Simulation summary

Q: What does DFT (PBE) give for NaLaAu2 (Cmcm)?
A: The average volume per atom is 25.8 Å^3/atom.

Task: estimate the DFT (PBE) result for Nb3Ga2 (P4/mbm, tetragonal) (treated as non-magnetic).
Answer: average volume per atom 17.0 Å^3/atom
In experiments on Nb3Ga2 (P4/mbm), the volume is 16.77 Å³/atom (diffraction).

Task: estimate the r2SCAN meta-GGA result for BaMnSbAs (Cmcm, orthorhombic).
Answer: average volume per atom 28.1 Å^3/atom

Task: estimate the r2SCAN+rVV10 result for LuFeI (P-3m1, trigonal).
Answer: average volume per atom 25.1 Å^3/atom

Q: What does r2SCAN+rVV10 give for KAgPtBr6 (R3, rhombohedral)?
A: The average volume per atom is 27.7 Å^3/atom.

Task: estimate the r2SCAN meta-GGA result for AlO(OH) (P212121).
Answer: average volume per atom 7.0 Å^3/atom
Measurements on AlO(OH) (Pnma) find a volume of 7.37 Å³/atom (diffraction).

Q: What does DFT (PBE) give for La2CI2 (P-3m1, trigonal)?
A: The average volume per atom is 34.7 Å^3/atom.

Q: What does r2SCAN meta-GGA give for Sc3Ni4Ge4 (Immm, orthorhombic)?
A: The average volume per atom is 14.9 Å^3/atom.

Task: estimate the DFT (PBE) result for La2B3C5 (Amm2, orthorhombic).
Answer: average volume per atom 11.4 Å^3/atom

Q: What does r2SCAN meta-GGA give for LiCuFe2S4 (I-4)?
A: The average volume per atom is 18.7 Å^3/atom.

Q: What does r2SCAN meta-GGA give for SrBi2O6 (P63/mcm)?
A: The average volume per atom is 16.2 Å^3/atom.
In the lab, SrBi2O6 (P-31m) shows a volume of 15.77 Å³/atom (diffraction).

Task: estimate the DFT (PBE) result for CH2B2O2 (I212121).
Answer: average volume per atom 12.4 Å^3/atom

Q: What does r2SCAN+U give for SrLaNiFeO6 (R3)?
A: The average volume per atom is 11.4 Å^3/atom.

Task: estimate the r2SCAN meta-GGA result for ScPtSi (I41md).
Answer: average volume per atom 18.1 Å^3/atom

Q: What does r2SCAN+rVV10 give for Li6Ge2C6Te5 (R-3m, rhombohedral)?
A: The average volume per atom is 18.8 Å^3/atom.

Task: estimate the r2SCAN+rVV10 result for LiCo2O4 (Fd-3m).
Answer: average volume per atom 8.8 Å^3/atom

Q: What does optB86b-vdW give for Cs3TlPoS (P-1, triclinic)?
A: The average volume per atom is 42.9 Å^3/atom.

Q: What does r2SCAN meta-GGA give for Ag5PS4Cl2 (Amm2, orthorhombic)?
A: The average volume per atom is 21.6 Å^3/atom.
In the lab, it shows a volume of 21.53 Å³/atom (diffraction).

Q: What does r2SCAN meta-GGA give for vanadium diiodide (Pnnm, orthorhombic)?
A: The average volume per atom is 31.8 Å^3/atom.

Task: estimate the r2SCAN meta-GGA result for BaAgSn (P63/mmc, hexagonal).
Answer: average volume per atom 32.9 Å^3/atom

Q: What does r2SCAN meta-GGA give for Tl3BO3 (P63/m)?
A: The average volume per atom is 20.1 Å^3/atom.
As measured, it has a volume of 20.09 Å³/atom (diffraction).

Task: estimate the DFT (PBE) result for Na2OsC2 (P-3m1, trigonal).
Answer: average volume per atom 19.3 Å^3/atom

Task: estimate the r2SCAN+rVV10 result for germania (Pnma, orthorhombic).
Answer: average volume per atom 10.0 Å^3/atom
When GeO2 (P42/mnm) is measured, the volume is 9.21 Å³/atom (diffraction).

Task: estimate the r2SCAN+rVV10 result for Ni2MnSe3 (P63/mcm, hexagonal).
Answer: average volume per atom 17.1 Å^3/atom

Q: What does DFT (PBE) give for copper dichromate (C2/c, monoclinic)?
A: The average volume per atom is 20.7 Å^3/atom.

Q: What does r2SCAN meta-GGA give for LuN (Fm-3m)?
A: The average volume per atom is 13.3 Å^3/atom.
As measured, LuN (Fm-3m) has a volume of 13.53 Å³/atom (diffraction).

Task: estimate the r2SCAN meta-GGA result for TiSeBr (Pm, monoclinic).
Answer: average volume per atom 25.2 Å^3/atom

Task: estimate the r2SCAN meta-GGA result for LiScTiO4 (P4322, tetragonal).
Answer: average volume per atom 11.2 Å^3/atom

Q: What does r2SCAN meta-GGA give for Mn2CrO6 (P42/mnm)?
A: The average volume per atom is 9.2 Å^3/atom.

Q: What does r2SCAN+U give for Cs2Mn2O5 (I213, cubic)?
A: The average volume per atom is 20.5 Å^3/atom.

Task: estimate the r2SCAN meta-GGA result for MgTeO4 (P21/c).
Answer: average volume per atom 11.2 Å^3/atom

Q: What does DFT (PBE) give for LiCu3HfS4 (P-43m, cubic)?
A: The average volume per atom is 19.8 Å^3/atom.